Simulation summary

Formula & Space group & Functional & net spin moment [Bohr magnetons per atom] & observed \\
\hline
orthorhombic AlAg₂Y₂ & Immm & r2SCAN & 0.09 & - \\
MgCoSn & Pnma & r2SCAN & 0.00 & - \\
monoclinic CrMn₅O₁₂ & C2/m & r2SCAN+U+rVV10 & 0.94 & - \\
orthorhombic RhPt₂CuO₆ & Cmmm & r2SCAN+U & 0.16 & - \\
hexagonal V₃FeS₆ & P6₃22 & r2SCAN & 0.00 & - \\
monoclinic MnBO₃ & P2₁/m & r2SCAN+U & 0.00 & - \\
hexagonal ordered Ta₀.₅Nb₁.₅S₃ & P6₃22 & r2SCAN & 0.00 & - \\
orthorhombic PdFe & Pmma & r2SCAN & 1.76 & Fe0.5Pd0.5 (alloy, Fm-3m): saturation moment per atom 1.604 μB \\
tetragonal Pt₂FeMo & I4/mmm & r2SCAN & 0.50 & - \\
monoclinic ScAu₂O₄ & C2/c & r2SCAN & 0.00 & - \\
Li2CeAgBi2 & P-3m1 & r2SCAN & 0.00 & - \\
tetragonal ZnRh₃Ti₄ & P4/mmm & r2SCAN & 0.00 & - \\
tetragonal Zn₂PtPd₆ & P4₂/mnm & r2SCAN & 0.07 & - \\
hexagonal PdCo₃Sc₂ & P6₃/mmc & r2SCAN & 0.55 & - \\
monoclinic FeMgK₂Cl₆ & C2/m & r2SCAN+U & 0.00 & - \\
V6O11F & P1 & r2SCAN+U & 0.00 & - \\
triclinic C₂₄H₃₂N₁₀NiO₁₀ & P1̄ & r2SCAN+rVV10 & 0.03 & - \\
tetragonal PuKTe₄ & P4/nbm & r2SCAN+rVV10 & 0.00 & - \\
orthorhombic NpBi₂YO₈ & Cmmm & r2SCAN & 0.00 & - \\
trigonal CrSrCsCl₆ & P312 & r2SCAN+U+rVV10 & 0.33 & - \\
Ni2Rh6Ga & C2/c & r2SCAN & 0.47 & - \\
orthorhombic FeN₂H₆PO₄ & Pnma & r2SCAN+U & 0.00 & - \\
monoclinic PuKO₄ & C2/c & r2SCAN+U & 0.00 & - \\
orthorhombic Cu₂Pd₆Fe & Fmmm & r2SCAN & 0.54 & - \\
Rb2Ce3O6 & C2/m & r2SCAN+U & 0.18 & - \\
monoclinic PaNiNaTe₃ & P2₁/m & r2SCAN+rVV10 & 0.01 & - \\
triclinic C₃₂H₃₀Mn₂N₂O₁₀ & P1̄ & r2SCAN+rVV10 & 0.00 & - \\
orthorhombic UTl₃S₄ & Cmmm & r2SCAN+rVV10 & 0.00 & - \\
monoclinic LaSe₂O₆ & C2/c & r2SCAN & 0.00 & - \\
monoclinic RuCoNaCl₆ & C2 & r2SCAN+U & 0.00 & - \\
tetragonal Pd₃MnLa₂Sb₄ & P4̄m2 & r2SCAN & 0.00 & - \\
NaBa2CeF8 & I-4m2 & r2SCAN+U & 0.08 & - \\